DFT results

PBE+D3(BJ) predicts that Sb2Te3 (space group R-3m) (+1.5% biaxial strain in the (0001) plane) (remark: without LO-TO splitting) has a highest zone-center phonon frequency of 162 cm-1. Experimentally, unstrained Sb2Te3 (rhombohedral, R-3m) has a highest zone-centre phonon of 165 cm⁻¹ (Raman spectroscopy). Tersoff (force field) predicts that 4H-Ge (biaxially strained by +2.25% in the (0001) plane) (remark: without LO-TO splitting) has a highest zone-center phonon frequency of 322 cm-1. When unstrained Ge (Fd-3m) is measured, the highest zone-centre phonon is 301 cm⁻¹ (Raman spectroscopy). PET-MAD-S 1.6 (machine-learned potential) gives Ge1 Si7 (space group P-43m, cubic) (remark: without LO-TO splitting) a highest zone-center phonon frequency of 499 cm-1. PET-OMat-S (machine-learned potential) predicts that NbOTe (space group Pmn21) (remark: without LO-TO splitting) has a highest zone-center phonon frequency of 458 cm-1. PBEsol predicts that Mg1 O2 Zn1 (space group R3m, rhombohedral) (remark: without LO-TO splitting) has a highest zone-center phonon frequency of 542 cm-1. PBEsol gives Ge1 Se2 Sn1 (space group R-3m, rhombohedral) (under uniaxial strain of +3.6% in the [11-20] direction) (remark: without LO-TO splitting) a highest zone-center phonon frequency of 152 cm-1. WC gives rock-salt CsI (remark: without LO-TO splitting) a highest zone-center phonon frequency of 60 cm-1. As measured, CsI (Pm-3m) has a highest zone-centre phonon of 63.7 cm⁻¹ (give or take 1.7). PET-OMat-S (machine-learned potential) gives rock-salt SrO (remark: without LO-TO splitting) a highest zone-center phonon frequency of 197 cm-1. When it is measured, the highest zone-centre phonon is 224 cm⁻¹. PBEsol gives NiSi (space group Pmmn) (-1.5% uniaxial strain along [100]) (remark: without LO-TO splitting) a highest zone-center phonon frequency of 414 cm-1. When NiSi (Pnma) is measured, the highest zone-centre phonon is 398 cm⁻¹ (film, Raman scattering at room temperature). PBE predicts that Ag1 La1 O1 S1 (space group P3m1, trigonal) (biaxially strained by -0.8% in the (0001) plane) (remark: without LO-TO splitting) has a highest zone-center phonon frequency of 275 cm-1. PET-MAD-S 1.6 (machine-learned potential) gives C1 N1 Nb1 Ta1 (space group P3m1, trigonal) ((10-10) biaxial strain, ε_∥ = -3.6%, ε_⊥ = 0) (remark: without LO-TO splitting) a highest zone-center phonon frequency of 765 cm-1. LDA gives Ba1 O6 Pb1 Zr2 (space group Cm, monoclinic) (remark: without LO-TO splitting) a highest zone-center phonon frequency of 739 cm-1. LDA predicts that CsCaH3 (space group Pm-3m) (-1% biaxial strain in the (111) plane) (remark: without LO-TO splitting) has a highest zone-center phonon frequency of 1135 cm-1. SevenNet-l3i5 (machine-learned potential) gives S1 Se1 Zn2 (space group P-4m2, tetragonal) (under uniaxial strain of -1.5% in the [100] direction) (remark: without LO-TO splitting) a highest zone-center phonon frequency of 270 cm-1. SevenNet-0 (machine-learned potential) predicts that O6 Pb2 Sn1 Zr1 (space group I4/m, tetragonal) (remark: without LO-TO splitting) has a highest zone-center phonon frequency of 729 cm-1. PET-OMat-S (machine-learned potential) predicts that ZrWO5 (space group Pm) (remark: without LO-TO splitting) has a highest zone-center phonon frequency of 848 cm-1. GFN1-xTB (tight binding) gives Al1 Ga2 P3 (space group I-4m2, tetragonal) (biaxially strained by -1.5% in the (001) plane) (remark: without LO-TO splitting) a highest zone-center phonon frequency of 396 cm-1. EAM (force field) gives TiW (space group Cmmm) (+3% biaxial strain in the (010) plane, other dimensions held) (remark: without LO-TO splitting) a highest zone-center phonon frequency of 242 cm-1. PET-OMAD-S (machine-learned potential) predicts that Hf2 Mo1 N3 (space group P-3m1, trigonal) (remark: without LO-TO splitting) has a highest zone-center phonon frequency of 585 cm-1. LAK gives NbP (space group I41md) (at 7.5 GPa) (remark: without LO-TO splitting) a highest zone-center phonon frequency of 396 cm-1. In the lab, NbP (I41md) at ambient pressure shows a highest zone-centre phonon of 391 cm⁻¹ (single crystal, Raman at room temperature). r2SCAN gives Cd1 S1 Se1 Zn1 (space group P3m1, trigonal) (remark: without LO-TO splitting) a highest zone-center phonon frequency of 334 cm-1. EAM (force field) predicts that Cu1 Ta1 (space group P-6m2, hexagonal) (remark: without LO-TO splitting) has a highest zone-center phonon frequency of 238 cm-1. PET-MAD-S 1.6+D3(BJ) (machine-learned potential) gives Ag1 F12 Li1 Sb2 (space group R-3m, rhombohedral) (remark: without LO-TO splitting) a highest zone-center phonon frequency of 703 cm-1. PET-OMAD-S (machine-learned potential) predicts that cubic Cs3Sb (biaxially strained by +1.6% in the (110) plane) (remark: without LO-TO splitting) has a highest zone-center phonon frequency of 73 cm-1. revPBE gives B8 MgTe (remark: without LO-TO splitting) a highest zone-center phonon frequency of 293 cm-1. PBE gives wurtzite AlSb (biaxially strained by +1% in the (11-20) plane) (remark: without LO-TO splitting) a highest zone-center phonon frequency of 305 cm-1. When unstrained AlSb (F-43m) is measured, the highest zone-centre phonon is 319 cm⁻¹ (infrared reststrahlen reflectivity). SevenNet-0 (machine-learned potential) predicts that Ca2 Fe1 O6 Ta1 (space group P4/mmm, tetragonal) (remark: without LO-TO splitting) has a highest zone-center phonon frequency of 748 cm-1. PBE predicts that rock-salt TaC (space group Fm-3m, cubic) (biaxially strained by -0.8% in the (001) plane) (remark: without LO-TO splitting) has a highest zone-center phonon frequency of 566 cm-1. PET-MAD-S 1.6 (machine-learned potential) predicts that Se1 Te1 Zn2 (space group R3m, rhombohedral) ((0001) biaxial strain, ε_∥ = -3%, ε_⊥ = 0) (remark: without LO-TO splitting) has a highest zone-center phonon frequency of 226 cm-1. PBEsol gives As1 Ta1 (space group I41md, tetragonal) ((001) biaxial strain, ε_∥ = +1%, ε_⊥ = 0) (remark: without LO-TO splitting) a highest zone-center phonon frequency of 251 cm-1. In experiments on unstrained As1 Ta1 (non-centrosymmetric body-centred tetragonal, I41md), the highest zone-centre phonon is 260.9 cm⁻¹ (single crystal, 300 K, polarized Raman scattering). r2SCAN gives Al1 N2 Sc1 (space group Pna21, orthorhombic) (remark: without LO-TO splitting) a highest zone-center phonon frequency of 745 cm-1. PBEsol gives Cd2 S3 Se1 Zn2 (space group P3m1, trigonal) (remark: without LO-TO splitting) a highest zone-center phonon frequency of 331 cm-1.